GLLB-SC gives InGaN2 (P3m1) (at 3 GPa) a calculated band gap of 1.15 eV. In experiments on In0.5Ga0.5N (alloy, wurtzite, P63mc), the band gap is 1.75 eV (film, 295 K, optical absorption). PBEsol gives Cu1 Ru3 (P-6m2) (remark: without LO-TO splitting) a top optical phonon of 288 cm-1. PBEsol predicts that wurtzite AlN (P63mc) (+1% axial strain in the [1-100] direction) has an energy relative to the unstrained cell of 0.999 meV/atom and a uniaxial stress, positive in tension of 3.167 GPa. r2SCAN predicts that Cd1 O3 Zn2 (Imm2) (under biaxial strain of +0.75% in the (001) plane) has a volume of 13.1 Å³/atom. PBEsol0 predicts that O8 Pb1 Si1 Ti2 (P3m1) (at 4 GPa) has a calculated band gap of 4.42 eV. rSCAN predicts that a sheet of YCI (+2.4% biaxial strain in its plane) has a density of states within about 0.2 eV of the Fermi level of 0.314 states/eV per atom. GW (G0W0@PBEsol) gives alpha-GaN (under biaxial strain of +1% in the (0001) plane) a calculated smallest direct gap of 2.999 eV. Experimentally, unstrained GaN (P63mc) has a band gap of 3.4 eV (bulk). r2SCAN gives Ge4 Mg1 O10 Zn1 (Amm2) an elastic Debye temperature of 577.7 K. PET-OMat-S (machine-learned potential) predicts that Co1 Fe1 Mn1 Ni1 (Pmmm) has a shear modulus (Hill average) of 82.03 GPa and a Young's modulus (Hill average) of 198.8 GPa. Measurements on Co1 Fe1 Mn1 Ni1 (Fm-3m) find a shear modulus of 77 GPa (polycrystal). WC predicts that Ag1 Mg1 P1 (Pnma) (under biaxial strain of +3% in the (001) plane) has a calculated band gap of 0.00 eV. PBEsol predicts that Co2 Cu2 Ni3 (Cm) (+1.6% uniaxial deformation along [001], cell otherwise fixed) has a density of states within about 0.2 eV of the Fermi level of 1.132 states/eV per atom, a spin polarisation near the Fermi level of -68.52 %, a largest spin moment on one atom of 1.683 μB, an energy relative to the unstrained cell of 2.584 meV/atom and a uniaxial stress, positive in tension of 4.660 GPa. MS2 gives Ba1 O6 Pb1 Ti2 (P4mm) (remark: doubtful) a hole mass (harmonic mean over directions) of 0.854 m_e. PBEsol predicts that S4 Ti1 W1 (Imma) has a calculated band gap of 0.00 eV. PET-MAD-S 1.6 (machine-learned potential) predicts that MgO2 (Pa-3) (+0.5% biaxial strain in the (110) plane) has a volume of 9.5 Å³/atom. PET-OMAD-S (machine-learned potential) gives ordered Sn0.5Ge0.5 (P3m1) a volume of 28.6 Å³/atom. PET-OMAD-S (machine-learned potential) predicts that As4 Hg2 In1 V1 (I-4) has an energy of formation of 0.09 eV/atom. LDA predicts that In1 Rb1 S2 (I-42d) has a mean electron mass of 0.30 m_e. PBEsol predicts that Fe1 Mn1 Pd6 (Fm-3m) (at the lattice parameters of MnFeNi6) has a density of states within about 0.2 eV of the Fermi level of 0.804 states/eV per atom, a spin polarisation near the Fermi level of 0.26 % and a largest spin moment on one atom of 3.135 μB. PBE+D3(BJ) predicts that 1T-IrTe2 ((0001) in-plane biaxial strain of +3%, no out-of-plane cell relaxation) (remark: without LO-TO splitting) has a top optical phonon of 164 cm-1. PBEsol gives O4 Sn1 Ti1 (Pnc2) (-0.8% axial strain in the [010] direction) a mean electron mass of 0.99 m_e. PET-OMAD-S (machine-learned potential) predicts that Pd1 Pt1 Zn2 (Pmmm) has a lowest optical phonon at the zone centre (negative if imaginary) of 92.45 cm⁻¹. PBEsol gives O5 Sn1 W1 (Pm) a lattice constant a of 3.795 Å, a lattice constant b of 3.777 Å, a lattice constant c of 6.730 Å, a density of 6.650 g/cm³, a mean distance to the nearest neighbour of 1.897 Å and a β of the conventional cell of 98.04 °. LDA predicts that ordered GeS0.25Se0.75 (Pm) (-0.5% axial strain in the [001] direction) has an energy relative to the unstrained cell of 0.112 meV/atom and a uniaxial stress, positive in tension of -0.346 GPa. MACE-MPA-0 (machine-learned potential) gives Ga1 In1 O3 (R3c) (+4.5% uniaxial deformation along [0001], cell otherwise fixed) a lowest optical phonon at the zone centre (negative if imaginary) of 115.0 cm⁻¹.